Sc2TaMn2 (Cmmm)
functional: GGA-PBEsol
magnetic moment per atom: 0.17 μB/atom

MoOs3 (Pmmn), +1.5% biaxial strain in the (100) plane
functional: HSE12s
calculated band gap: 0.00 eV

RbTlHg2Sb2 (P-3m1), at the lattice parameters of CsTlHg2Sb2
functional: GGA-PBEsol
mean nearest-neighbour distance: 3.116 angstrom
mean Rb-site bond distance (CN = 12): 3.970 angstrom

Co6InO8 (Fm-3m)
functional: MACE-MPA-0 (machine-learned potential)
lowest zone-center optical phonon frequency (negative if imaginary): -272.0 1/cm

Lu3Ru2Zn4 (C2/m), on the lattice of La3Ru2Zn4
functional: GGA-PBEsol
Debye temperature ΘD from the average sound velocity: 172.8 K

Y2ScZn6Al6 (Fmmm), under uniaxial strain of +1.2% in the [001] direction
functional: HSE
atomic volume: 18.3 Å3/atom

MnCoNi14 (Amm2)
functional: optPBE-vdW
magnetic moment per atom: 0.81 μB/atom

LaZn2GaAl (Imm2)
functional: rev-vdW-DF2
density of states N(E) averaged over approximately EF ± 0.2 eV: 0.301 states/eV per atom

Zr4S2Se5Te (P3m1)
functional: HSE06+D3(BJ)
density of states N(E) averaged over approximately EF ± 0.4 eV: 0.141 states/eV per atom

TiIn7 (Fm-3m)
functional: GGA-PBEsol
lowest zone-center optical phonon frequency (negative if imaginary): 34.48 1/cm

p-chloranil (C6Cl4O2), (001) plane strained biaxially by +3%
functional: rVV10
atomic volume: 16.8 Å3/atom
experimental value: unstrained C6Cl4O2 (P21/c): volume 17.01 Å³/atom (100 K, diffraction)

Mn3Fe3PtCo (P4mm), (001) plane strained biaxially by +1.5%, remaining dimensions unchanged
functional: r²SCAN
density of states N(E) averaged over approximately EF ± 0.2 eV: 0.797 states/eV per atom
DOS spin polarization near EF: -10.21 %
largest local spin magnetic moment μ_spin: 3.192 Bohr magnetons

2H-BaNiO3 (P63/mmc), +2% biaxial strain in the (11-20) plane, other dimensions held
functional: GGA-PBEsol
orientationally averaged effective hole mass (harmonic average): 2.109 m_e
strain energy: 6.956 meV/atom
direction-averaged in-plane stress σip (positive for tension): 4.491 GPa

Ge4SeTe3 (Cm), (001) plane strained biaxially by -3.6%
functional: SG4
atomic volume: 23.8 Å3/atom

Ti3N2 (R-3c)
functional: r²SCAN
ρ: 5.097 g/cm3
mean nearest-neighbour distance: 2.069 angstrom
lattice constant a: 5.181 angstrom
cell length c: 14.43 angstrom
mean Ti-site bond distance (CN = 4): 2.097 angstrom

RuAgF6 (P-31c)
functional: r²SCANh
magnetic moment per atom: 0.38 μB/atom